First-principles data

Within HSE06@PBE, a neutral Cl-site vacancy (VCl) (next to 6 K) in cubic ordered Cs$_{0.25}$K$_{0.75}$Cl in Pm$\bar{3}$m (32-atom supercell) is found to have a calculated widest band gap in the vicinity of the Fermi level of 4.460 eV, a calculated energy separation between the highest filled and lowest empty states of 0.515 eV, a total magnetization of the cell of 1 Bohr magnetons and a maximum local spin moment of 0.005 Bohr magnetons.
Within PBE, the (010) surface plane of orthorhombic Ga$_{2}$AlAsSb$_{2}$ in Imm2 (slab thickness = 8.6 Å) is found to have an IP of 4.68 eV.
Within PBE, the (101) surface plane of tetragonal PdPb$_{2}$ in I4/mcm (slab thickness = 4.5 Å) is found to have a work function Φ of 4.02 eV.
Within LDA, the (100) surface of β-Sn in I41/amd (11.9 Å film) is found to have a density of states within about 0.2 eV of the Fermi energy of 0.561 states/eV per atom.
The (010) surface plane of monoclinic ordered Sn$_{0.5}$Si$_{0.5}$O$_{2}$ in Pc (slab thickness = 5.3 Å) was studied in PBEsol, where its surface energy σ equals 0.62 J m⁻².
The (10-10) surface of HfZr2CN2 in P-3m1 (11.2 Å film) was studied in PBEsol, where its work function Φ equals 3.58 eV.
PdAuPb8 in C222 was studied in PET-MAD-S 1.6 (machine-learned potential), where its Voigt–Reuss–Hill shear modulus equals 10.01 GPa, its VRH Young's modulus equals 27.79 GPa, its highest Gamma-point phonon wavenumber of the calculated cell equals 122.0 cm-1, its ν$_{H}$ equals 0.388, its longitudinal wave speed c$_{L}$ in a polycrystal equals 2.202 km s⁻¹ and its polycrystalline transverse sound velocity equals 0.942 km s⁻¹.
Within WC, MgSc4In2HfO12 in C2 is found to have a calculated band gap E$_{g}$ of 2.59 eV.
The (11$\bar{2}$0) surface plane of trigonal ordered In$_{0.75}$Al$_{0.25}$N in P3m1 (slab thickness = 5.1 Å) was studied in CHGNet 0.3.0 (machine-learned potential), where its surface energy σ equals 0.77 J m⁻².
Ta incorporated on the Hf sublattice (TaHf) in orthorhombic ordered Hf$_{0.5}$Ti$_{0.5}$O$_{2}$ in Pmc2$_{1}$ (1/4 substitution) was studied in r2SCAN (remark: doubtful), where its calculated widest band gap in the vicinity of the Fermi level equals 3.173 eV and its calculated energy separation between the highest filled and lowest empty states equals 0.066 eV. As measured, Hf0.5Ti0.5O2 (orthorhombic, Pbcn) has an optical gap of 3.42 eV (nanostructure, nanocrystalline sputtered film, allowed indirect transition, optical transmission).
A (11-20) film of Sb (about 11 Å thick, with Bi for the outermost Sb) was studied in PBE, where its work function Φ equals 4.00 eV.
A free-standing 2D crystal of tetragonal Bi$_{2}$OS$_{2}$ in P4/nmm (layer number N = 1) was studied in HSEsol, where its calculated band gap E$_{g}$ equals 1.23 eV. In experiments on Bi2OS2 (P4/nmm), the optical gap is 0.99 eV (from a Tauc plot that assumes a direct transition, at an unstated temperature, by diffuse reflectance, on a powder).
Within r2SCAN, hexagonal Ba$_{2}$H$_{3}$NSe$_{6}$ in P$\bar{6}$2m is found to have an average volume per atom of 24.7 Å³ per atom.
Within PBEsol, a neutral Ge interstitial (Ge$_{i}$) in monoclinic ordered Si$_{0.5}$Ge$_{0.5}$ in P2$_{1}$/m (biaxial ε$_{∥}$ = +2% in (001) ({110} in cubic indices), 64 atoms/cell, Ge-rich chemical potentials) (remark: doubtful) is found to have an energy of formation of 3.07 eV.
The (010) surface plane of orthorhombic TiMoCo in Ima2 (slab thickness = 5.8 Å) was studied in PET-OMAD-S (machine-learned potential), where its surface energy σ equals 2.72 J m⁻².
A neutral Cd-site vacancy (VCd) in rhombohedral CdScInO$_{4}$ in R3m (28-atom supercell) was studied in PBE, where its mean radial displacement of the defect's first coordination shell (positive outward) equals 0.148 Å and its maximum change in position of a host atom equals 0.162 Å.
Within PBE, P incorporated on the Te sublattice (PTe) (next to 3 Bi) in a sheet of GeBi$_{2}$Te$_{4}$ (1/16 substitution) (remark: doubtful) is found to have a work function Φ of 5.01 eV.
A neutral Hf-site vacancy (VHf) in C15 HfZn$_{2}$ (zinc-rich, 24 atoms/cell) was studied in PBEsol (remark: doubtful: it includes the strain energy of another functional's geometry), where its energy of formation equals 1.68 eV.
Within PBE, the (111) surface plane of face-centered cubic Rh (slab thickness = 8.9 Å) is found to have a work function Φ of 5.13 eV. As measured, the (111) surface of Rh (Fm-3m) has a work function of 5.4 eV (fcc, (111) face).
Within PBE, cubic ordered TiCoSb$_{0.25}$As$_{0.75}$ in P$\bar{4}$3m is found to have a crystallographic density D$_{x}$ of 7.001 g/cm3, a mean NN distance of 2.445 Å, a lattice parameter a of 5.683 Å, an average distance from Sb to its 4 nearest neighbors of 2.510 Å and an average distance from As to its 4 nearest neighbors of 2.445 Å.
The (101) surface plane of φ-AgIn$_{2}$ (slab thickness = 11.2 Å) was studied in PBE, where its mean NN distance equals 2.913 Å, its distance between the top and bottom atomic planes of the slab equals 9.721 Å and its shortest interatomic distance d$_{min}$ equals 2.874 Å.
ThCo2Sn2 in P4/nmm was studied in PBEsol, where its density of states within about 0.2 eV of the Fermi energy equals 0.897 states/eV per atom, its spin polarization ratio near the Fermi energy equals 2.71 % and its maximum local spin moment equals 0.673 Bohr magnetons.
Within RPBE, the (001) surface of PtGe2 in Pnnm (11.7 Å film) is found to have a density of states within about 0.2 eV of the Fermi energy of 0.472 states/eV per atom.
Within PET-OMat-S (machine-learned potential), Mo incorporated on the Hf sublattice (MoHf) (site 5 of 5) in orthorhombic ordered Hf$_{1.75}$Ti$_{0.25}$CN in Pmm2 (1/14 substitution) is found to have an energy of substitution of 2.85 eV.
The neutral H interstitial (H$_{i}$) in trigonal Te (27-atom supercell, elemental reference states) was studied in r2SCAN+D4 (remark: doubtful: it includes the strain energy of another functional's geometry), where its energy of formation equals 1.13 eV.
Within r2SCAN+D3(BJ), Al2SbAs in P-4m2 is found to have a Voigt–Reuss–Hill shear modulus of 38.05 GPa, a VRH Young's modulus of 95.90 GPa, a mixing energy relative to AlAs and AlSb in the F$\bar{4}$3m structure of 39.51 meV/atom, a ν$_{H}$ of 0.260, a longitudinal wave speed c$_{L}$ in a polycrystal of 5.385 km s⁻¹ and a polycrystalline transverse sound velocity of 3.066 km s⁻¹.
Within PBE0@PBE, rhombohedral Li$_{2}$NbBiO$_{6}$ in R$\bar{3}$ is found to have a calculated band gap E$_{g}$ of 3.34 eV.
Within MACE-MPA-0 (machine-learned potential), Y2CSe in R-3m is found to have an average volume per atom of 20.3 Å³ per atom.
Within mBJ, zinc-blende InSb is found to have a calculated band gap E$_{g}$ of 0.45 eV. Experiment gives InSb (F-43m) a band gap of 0.24 eV (zinc blende).
orthorhombic GeSi$_{11}$ in Pmm2 was studied in HSE06, where its calculated widest band gap in the vicinity of the Fermi level equals 1.173 eV and its calculated energy separation between the highest filled and lowest empty states equals 1.173 eV.
Within PBEsol+U, the (110) surface of anatase TiO2 in I41/amd (5.3 Å film) is found to have an IP of 7.05 eV. As measured, TiO2 (anatase, I41/amd) has an ionisation energy of 7.3 eV (valence band maximum relative to vacuum).
Within WC, a free-standing 2D crystal of SnPtSe$_{4}$ (remark: doubtful: it includes the strain energy of another functional's geometry) is found to have an E$_{f}$ of -0.35 eV/atom.